Formula & Space group & Case & Method & Remark & net magnetization [μ_B/atom] & observed \\
\hline
L12 CrPt3 & Pm-3m & -1.5% equibiaxial strain in (001) & LAK & - & 0.83 & unstrained CrPt3 (Cu3Au type, Pm-3m): saturation moment per atom 0.545 μB (0 K, ordered state) \\
orthorhombic Mn5Sn & Cmmm & - & PBEsol & - & 0.51 & - \\
Fe4Al3 & I4/mmm & +4.5% uniaxial strain along [001], other dimensions held & HSE06 & - & 1.57 & - \\
L12 Fe3Ga & - & +2% biaxial strain parallel to (001), zero out-of-plane strain & HSE03 & - & 2.17 & - \\
monoclinic CuAu3F8 & C2/m & - & r2SCAN+rVV10 & - & 0.00 & - \\
orthorhombic Mn3Co5RuBi3 & Imm2 & - & HSE06 & - & 1.72 & - \\
trigonal Ti2V3S4Se6 & P3m1 & using the Ti2Sn3S4Se6 cell parameters & LDA & - & 0.22 & - \\
cubic Ba2ZrMnO6 & Fm-3m & - & vdW-DF & not the ground state & 0.30 & - \\
tetragonal MnPd2Pt & P4/mmm & - & LDA & - & 1.00 & - \\
NbReSe2Te2 & P3m1 & - & optB88-vdW+SOC & - & 0.00 & - \\
tetragonal Na2RuClBr5 & I4mm & - & r2SCAN & - & 0.22 & - \\
trigonal NbMoSeTe3 & P3m1 & +3% equibiaxial strain in (0001) & LDA & - & 0.00 & - \\
CeCuSeTe & R-3m & - & HSE06 & - & 0.25 & - \\
orthorhombic CaMn2O5 & Pmmn & - & PBEsol & - & 0.00 & - \\
orthorhombic FeCoB & Ima2 & - & r2SCAN & - & 1.23 & - \\
cubic ordered Zr0.5Ti0.5Fe2 & F-43m & - & LDA & doubtful & 0.95 & - \\
rhombohedral YCrF6 & R-3 & -4.5% biaxial strain parallel to (0001), zero out-of-plane strain & PBE0 & - & 0.38 & - \\
tetragonal Co2NiMgN & P4/mmm & - & r2SCAN+SOC & - & 0.63 & - \\
L12 FePd3 & - & at 2.5 gigapascals & r2SCAN & - & 1.10 & FePd3 (Pm-3m) at ambient pressure: saturation moment per atom 1.09 μB (experimental moment per formula unit) \\
tetragonal KTiF2Br2 & P4/mmm & - & HSE06 & - & 0.17 & - \\
trigonal VSi5C6 & P3m1 & - & HSE03 & - & 0.08 & - \\
Y4VP2Se & P2/m & - & AM05 & - & 0.49 & - \\
tetragonal MnBeZn2O4 & I-42m & uniaxially strained by -1.6% along [110] & r2SCAN+rVV10 & - & 0.62 & - \\
orthorhombic CdMnTe2 & Pmm2 & - & PBEsol & not the ground state & 1.25 & - \\